PET-OMAD-S (machine-learned potential) predicts that ZrIrSi in P21/m has a volume of 15.8 Å3/atom. PET-OMat-S+D3(BJ) (machine-learned potential) predicts that Al₃Ga₂AsSb₄ in #8 has a volume of 27.7 Å3/atom. PET-OMat-S (machine-learned potential) gives CuGaSeTe in R3m a volume of 25.9 Å3/atom. rVV10 predicts that Kr in R-3m (at 8 GPa) has a volume of 28.4 Å3/atom. Experimentally, unstrained AgInSe2 (I-42d) has a volume of 27.00 Å³/atom (diffraction). r2SCAN meta-GGA predicts that chalcopyrite AgInSe2 in I-42d (-0.5% biaxial strain in the (110) plane) has a volume of 27.9 Å3/atom. SevenNet-l3i5+D3(BJ) (machine-learned potential) predicts that KCdCO₃H in #187 has a volume of 13.6 Å3/atom. MACE-MPA-0 (machine-learned potential) predicts that FeKO₆Br in #149 (under 5 GPa pressure) has a volume of 14.1 Å3/atom. DFT (PBEsol) predicts that Cr₂V₂C₃ in #12 (+1.5% (001) biaxial strain) has a volume of 9.8 Å3/atom. In the lab, U3O8 (P-31m) shows a volume of 15.12 Å³/atom (diffraction). DFT (PBEsol) predicts that U3O8 in P-31m has a volume of 13.3 Å3/atom. DFT (PBEsol) predicts that Pb3ZnTe4 in P-43m has a volume of 41.0 Å3/atom. PET-OMAD-S (machine-learned potential) gives TaBaSbO₆ in #149 a volume of 15.8 Å3/atom. HSE06 hybrid DFT predicts that HfCdO₃ in #161 (R3 site ordering, fraction of unlike pairs = 100%) has a volume of 12.7 Å3/atom. GFN1-xTB (tight binding) gives Mo₂WS₄Se₂ in #156 (remark: doubtful: it relaxed to a cell whose proportions differ from the given one's by over 8%) a volume of 18.6 Å3/atom. r2SCAN+D3(BJ) predicts that GaSbSe₂Te in #156 has a volume of 25.9 Å3/atom. HSE06 hybrid DFT gives Ni₆Sc₂B in #225 a volume of 11.8 Å3/atom. rev-vdW-DF2 predicts that C₃BrN in #11 has a volume of 18.6 Å3/atom.